Sr₂WTiO₆ (space group #12)
functional: HSE06 hybrid DFT
remark: without LO-TO splitting
ω_max(Γ): 787 cm-1

Ti3MoSi4 (space group Pmmm)
functional: PET-MAD-S 1.6 (machine-learned potential)
remark: without LO-TO splitting
ω_max(Γ): 423 cm-1

RuSb4 (space group C2221)
functional: DFT-LDA
remark: without LO-TO splitting
ω_max(Γ): 236 cm-1

Fe₃Cu₂ (space group #164)
functional: EAM (force field)
remark: without LO-TO splitting
ω_max(Γ): 271 cm-1

Tl₂TeCl₄I₂ (space group #87)
functional: GGA-PBEsol
remark: without LO-TO splitting
ω_max(Γ): 264 cm-1

Co3AuSn6 (space group R-3m)
functional: GGA-PBEsol
remark: without LO-TO splitting
ω_max(Γ): 213 cm-1

Hf3ZnO (space group Cmcm)
functional: GGA-PBEsol
remark: without LO-TO splitting
ω_max(Γ): 452 cm-1

Ga₅Al₂As₄Bi₃ (space group #160)
functional: PET-OMAD-S (machine-learned potential)
remark: without LO-TO splitting
ω_max(Γ): 337 cm-1

Mg₅B₃O₉F (space group #8)
functional: SevenNet-l3i5+D3(BJ) (machine-learned potential)
remark: without LO-TO splitting
ω_max(Γ): 1380 cm-1

Sc₃S₄ (space group #65)
functional: PET-MAD-S 1.6 (machine-learned potential)
remark: without LO-TO splitting
ω_max(Γ): 352 cm-1

NiCu2Sn4 (space group C2/m)
functional: HSE06 hybrid DFT
remark: without LO-TO splitting
ω_max(Γ): 233 cm-1

MnFeHfSi₂ (space group #119)
functional: PET-OMat-S (machine-learned potential)
remark: without LO-TO splitting
ω_max(Γ): 494 cm-1

ZrRu₇ (space group #225)
functional: PET-OMat-S (machine-learned potential)
remark: without LO-TO splitting
ω_max(Γ): 229 cm-1

SrSnCuSe₃ (space group #11)
functional: PET-OMat-S (machine-learned potential)
remark: without LO-TO splitting
ω_max(Γ): 180 cm-1

C₁₆H₁₀ZnN₄O₂ (space group #2), under 3 GPa
functional: rVV10
remark: without LO-TO splitting
ω_max(Γ): 3157 cm-1

LiCu₃ZrTe₄ (space group #215)
functional: AM05
remark: without LO-TO splitting
ω_max(Γ): 347 cm-1

CaMg₅As₄ (space group #164)
functional: GGA-PBEsol
remark: without LO-TO splitting
ω_max(Γ): 282 cm-1

Fe₅B₂ (space group #15)
functional: GGA-PBEsol
remark: without LO-TO splitting
ω_max(Γ): 675 cm-1

CaPdAgSi2 (space group I-4m2)
functional: GGA-PBEsol
remark: without LO-TO splitting
ω_max(Γ): 421 cm-1

Sr₂IrO₄ (space group #10)
functional: SevenNet-0 (machine-learned potential)
remark: without LO-TO splitting
ω_max(Γ): 511 cm-1
lab value: Sr2IrO4 (layered perovskite (Ruddlesden-Popper n=1), I41/acd): highest zone-centre phonon 693 cm⁻¹ (single crystal, 50 K, Raman scattering)

PuGe₂ (space group #191)
functional: DFT-LDA
remark: not the ground state; without LO-TO splitting
ω_max(Γ): 240 cm-1

Mg₄Ga₂N (space group #141)
functional: PET-MAD-S 1.6 (machine-learned potential)
remark: without LO-TO splitting
ω_max(Γ): 556 cm-1

MgBi₂O₆ (space group #162)
functional: MACE-MPA-0 (machine-learned potential)
remark: without LO-TO splitting
ω_max(Γ): 533 cm-1

Al₃N₂As (space group #119), (001) plane strained biaxially by +1.5%
functional: PET-OMAD-S (machine-learned potential)
remark: without LO-TO splitting
ω_max(Γ): 598 cm-1

wurtzite HgTe (space group P63mc), on the lattice of CdTe
functional: PET-MAD-S 1.6+D3(BJ) (machine-learned potential)
remark: without LO-TO splitting
ω_max(Γ): 147 cm-1
lab value: HgTe (zinc blende, F-43m): highest zone-centre phonon 116 cm⁻¹ (film, 1.5 K, resonant Raman scattering)

Cu₄Co₃IrTe₈ (space group #166)
functional: GGA-PBEsol
remark: without LO-TO splitting
ω_max(Γ): 271 cm-1

Mg₃Y₃RhAgAu (space group #174)
functional: PET-MAD-S 1.6 (machine-learned potential)
remark: without LO-TO splitting
ω_max(Γ): 266 cm-1

Ba2SrS3 (space group P-3m1)
functional: GGA-PBEsol
remark: without LO-TO splitting
ω_max(Γ): 245 cm-1

C₂₄H₁₅F₆O₈SbS₈ (space group #2)
functional: rVV10
remark: without LO-TO splitting
ω_max(Γ): 3462 cm-1

Sn₃Zn₄S₃Se₄ (space group #160)
functional: PET-OMat-S (machine-learned potential)
remark: doubtful: it relaxed to a cell whose proportions differ from the given one's by over 8%; without LO-TO splitting
ω_max(Γ): 304 cm-1

Cu₉AuSn₂ (space group #123)
functional: PET-OMat-S (machine-learned potential)
remark: without LO-TO splitting
ω_max(Γ): 196 cm-1

TiCo₅ (space group #8)
functional: MACE-MPA-0 (machine-learned potential)
remark: without LO-TO splitting
ω_max(Γ): 257 cm-1